[r²SCAN+rVV10] Ba₇Te₅Se (Cmcm, No. 63): V/N = 43.3 Å³ per atom
[r2SCAN] BaPdGe3 (Cmcm): V/N = 21.8 Å³ per atom
[r²SCAN+rVV10] Tl₆MnNbS₈ (P4̄3m, No. 215): V/N = 27.0 Å³ per atom
[r2SCAN] Mg₇(HPO₄)₄(PO₄)₂ (P1̄, No. 2): V/N = 10.2 Å³ per atom [lab value: volume 10.16 Å³/atom (296 K, diffraction)]
[r2SCAN] Dy4CoCd (F-43m): V/N = 24.7 Å³ per atom
[r²SCAN+rVV10] GaAlS3 (C2/m): V/N = 21.2 Å³ per atom
[r²SCAN+rVV10] C8H6N2O3 (P21/c): V/N = 9.1 Å³ per atom
[r2SCAN] Ag₄AuGa (Amm2, No. 38): V/N = 17.1 Å³ per atom
[r2SCAN] LuNiAl4 (Cmcm): V/N = 16.5 Å³ per atom
[r²SCAN+rVV10] Rb₂Ag₂UTe₄ (C2/m, No. 12): V/N = 33.1 Å³ per atom
[r2SCAN] Cs₂Pt₃O₈ (C2/m, No. 12): V/N = 17.3 Å³ per atom
[r²SCAN+U+rVV10] Co₂FeCl₆ (Ibam, No. 72): V/N = 25.6 Å³ per atom